HfTiS4 (P2/m), sheet, 3 layers / hybrid DFT (HSE06) / calculated minimum direct band gap: 1.043 eV
ordered Sn0.5Si0.5O2(010) (Cmmm), d_slab = 16.1 Å / rev-vdW-DF2 / calculated minimum direct band gap: 1.643 eV
MgO, (110) film, about 7 Å thick, with Zn for the outermost Mg / DFT-PBE / calculated minimum direct band gap: 1.064 eV
zinc-blende ZnSe(110) (F-43m), d_slab = 4.0 Å / HSE06@PBE / calculated minimum direct band gap: 3.413 eV; vs lab value: ZnSe (F-43m): band gap 2.7 eV (p-type)
rutile TiO2 (P42/mnm), (110) surface, 13.0 Å film / DFT-PBEsol / calculated minimum direct band gap: 2.053 eV; vs lab value: bulk TiO2 (rutile, P42/mnm): smallest direct gap 3.2 eV
CdI2-type GeI2 (P-3m1), 2D sheet, layer count 1 / PBE0@PBE / calculated minimum direct band gap: 3.984 eV; vs lab value: bulk GeI2 (P-3m1): band gap 2.59 eV (optical measurement)
BaZnF4 (Cmc21), (010) surface, 14.6 Å film / B3LYP / calculated minimum direct band gap: 7.251 eV
HfPt2S6 (P-31m), sheet, 2 layers / HSE06@PBE / calculated minimum direct band gap: 2.306 eV